Compound  Space group  Case  Functional  Remark  Result  lab value
Cd2Zn2S3Se  R3m  -  WC  -  theoretical lowest direct bandgap 0.351 eV  -
HfSn3Se8  Pm-3m  at 4 GPa  rSCAN  -  average DOS within approximately ±0.4 eV of the Fermi level 0.662 states/eV per atom  -
SnO  -  isolated sheet  hybrid DFT (HSE06)  -  ionisation energy 6.08 eV  -
Lu3PbS4  Pm-3m  -  DFT (r2SCAN)  without LO-TO splitting  highest phonon wavenumber at q = 0 (without LO–TO splitting) 242 cm^-1  -
FeLiPO4  Pnma  -  DFT (LDA)  doubtful: it includes the strain energy of another functional's geometry  formation enthalpy -2.19 eV atom⁻¹  formation enthalpy = -1616 kJ/mol (high-temperature drop calorimetry)
LiPO3  R3m  -  GW (G0W0@PBEsol)  -  theoretical band gap E_g 6.50 eV  -
PdPtMg2  Fm-3m  -  DFT (PBE)  -  average DOS within approximately ±0.2 eV of the Fermi level 0.372 states/eV per atom; average Fermi velocity 7.669 10⁵ m/s  -
sigma-phase AlTa2  -  under uniaxial strain of -0.5% in the [110] direction  DFT (PBEsol)  -  theoretical band gap E_g 0.00 eV  unstrained AlTa2 (P42/mnm): band gap = 0 eV (metallic, no gap)
Ni2RuPtSi4  Pm  -  DFT (PBE)  -  unit cell dimension a 5.452 angstrom; unit-cell parameter b 3.190 angstrom; unit-cell edge length c 6.179 angstrom; ρ 8.126 g/cc; average nearest-neighbour interatomic distance 2.361 angstrom; β (conventional cell) 90.45 degrees  -
Al2CuCo  P2/m  -  MACE-MPA-0 (machine-learned potential)  -  atomic volume 12.9 Å^3/atom  -
In2GaAlSe6  P-6m2  -  SevenNet-l3i5 (machine-learned potential)  without LO-TO splitting  highest phonon wavenumber at q = 0 (without LO–TO splitting) 332 cm^-1  -
Ta2O5  Pmmn  -  DFT (PBE)  -  unit cell dimension a 3.870 angstrom; unit-cell parameter b 13.13 angstrom; unit-cell edge length c 3.905 angstrom; ρ 7.398 g/cc; average nearest-neighbour interatomic distance 1.924 angstrom; d_min(Ta–any atom) 1.885 angstrom  Ta2O5 (orthorhombic): density = 8.02 g/cm³ (theoretical density)
CdInTeSe  P4/mmm  +1.5% uniaxial strain along [110]  DFT (PBEsol)  -  unit cell dimension a 4.207 angstrom; unit-cell edge length c 5.815 angstrom; ρ 6.998 g/cc; average nearest-neighbour interatomic distance 2.908 angstrom; minimum first-shell coordination distance d_min of In 2.908 angstrom; longest center-to-vertex distance in the In coordination polyhedron 3.002 angstrom  -
Ti2HfSr3O9  P4/mmm  under uniaxial strain of +1.2% in the [001] direction  DFT (r2SCAN)  -  electron band mass 0.67 m0  -
Ti3BaO6  P4/mmm  -  DFT (PBEsol)  -  atomic volume 11.7 Å^3/atom  -
MoSTe  F-43m  on the lattice of SnSTe  PBE+SOC  doubtful  average DOS within approximately ±0.4 eV of the Fermi level 0.801 states/eV per atom  -